First-principles data

When orthorhombic PbH4 (Cmcm, orthorhombic) is calculated with DFT (PBEsol), the volume is 11.4 Å³/atom.
When trigonal ordered In0.75Ga0.25Se (P3m1, trigonal) (ε_[1-100] = +2.4%, uniaxial) is calculated with PET-OMat-S+D3(BJ) (machine-learned potential), the volume is 28.5 Å³/atom.
When hexagonal NaGa3Al (P6/mmm, hexagonal) is calculated with PET-MAD-S 1.6 (machine-learned potential), the volume is 19.4 Å³/atom.
When hexagonal WN (P63mc, hexagonal) (ε_biax = +3% in the (0001) plane) is calculated with r2SCAN meta-GGA, the volume is 12.2 Å³/atom. Measurements on unstrained WN (P-6m2) find a volume of 10.23 Å³/atom (diffraction).
When orthorhombic Ru2MnPt3Ni2 (Cmmm, orthorhombic) is calculated with DFT (PBEsol), the volume is 13.1 Å³/atom.
When orthorhombic Pb2SnTiSe6 (Pmm2, orthorhombic) is calculated with DFT (PBE), the volume is 30.6 Å³/atom.
We ran PET-OMat-S (machine-learned potential) on cristobalite-type BAsO4 (ε_biax = -1.5% in the (001) plane) and found that its volume is 11.8 Å³/atom. In experiments on unstrained BAsO4 (I-4), the volume is 11.26 Å³/atom (diffraction).
We ran PBE+U on monoclinic TlMnHf2F11 (C2/m, monoclinic) and found that its volume is 16.6 Å³/atom.
When cubic ZrNbF6 (Fm-3m, cubic) is calculated with r2SCAN meta-GGA, the volume is 18.0 Å³/atom.
When rutile SnO2 is calculated with DFT (PBEsol), the volume is 12.3 Å³/atom. When SnO2 (P42/mnm) is measured, the volume is 11.92 Å³/atom (diffraction).
When rhombohedral ordered RuGe0.75Si0.25 (R3, rhombohedral) (ε_biax = +2% in the (0001) plane) is calculated with PET-OMat-S+D3(BJ) (machine-learned potential), the volume is 14.2 Å³/atom.
We ran DFT (PBE) on Sr2ScS3F (I4mm) and found that its volume is 24.6 Å³/atom.